First-principles data

1. AgIn₄Ni in P4/mmm: DFT-PBEsol volume per atom 21.2 Å³ per atom
2. copper germanium telluride (Cu₂GeTe₃) in Imm2, under uniaxial strain of -1.5% in the [001] direction: PET-OMat-S (machine-learned potential) volume per atom 27.4 Å³ per atom
3. CdInIr₄Si₂Sr₄ in I4mm: DFT-PBEsol volume per atom 23.7 Å³ per atom
4. Al₃Ge₃Ni₄Ta₂ in I4/mmm: AM05 volume per atom 13.3 Å³ per atom
5. Cu2Si in R-3m: MACE-MPA-0 (machine-learned potential) volume per atom 13.3 Å³ per atom
6. CsKSb2O4 in C2: OFR2 (remark: doubtful: it relaxed to a cell whose proportions differ from the given one's by over 8%) volume per atom 21.6 Å³ per atom
7. Br₆CdInV in P312: DFT-PBEsol volume per atom 30.4 Å³ per atom
8. Ga₈NP₇ in P-4m2: DFT-PBEsol volume per atom 18.8 Å³ per atom
9. SnTi₂ in P6₃/mmc, at 4 GPa: r2SCAN+SOC volume per atom 17.6 Å³ per atom [measured: SnTi2 (P63/mmc) at ambient pressure: volume = 17.81 Å³/atom (diffraction)]
10. MgS₂SeSn₂ in I4/mmm: DFT-r2SCAN volume per atom 23.9 Å³ per atom
11. CuAl2-type NiTa₂, -1.5% (001) biaxial strain: BEEF-vdW volume per atom 15.5 Å³ per atom [measured: unstrained NiTa2 (I4/mcm): volume = 15.69 Å³/atom (diffraction)]
12. PPt₃Y in P4mm, -3% (001) biaxial strain: HSEsol volume per atom 16.2 Å³ per atom